Simulation summary

Calculations on TaNbCo4Al6 (I4/mmm) with r2SCAN+SOC yield a DOS within ~0.4 eV of EF of 0.485 states/eV per atom.

With SevenNet-l3i5+D3(BJ) (machine-learned potential), we obtain for Zn2HfO4 (Imma) (remark: without LO-TO splitting) a maximum zone-center phonon frequency (no LO-TO splitting) of 656 1/cm.

Calculations on anticotunnite Li2S (-1% biaxial strain parallel to (100)) with r2SCAN meta-GGA yield a cell volume per atom of 14.2 Å³ per atom. When unstrained Li2S (Fm-3m) is measured, the volume is 15.62 Å³/atom (diffraction).

With r2SCAN+D3(BJ), we obtain for SrCdAsI (R-3m) (-2% biaxial strain parallel to (0001)) an E(ε) − E(0) of 6.354 meV atom⁻¹ and an average in-plane normal stress (+ tensile, − compressive) of -1.630 GPa.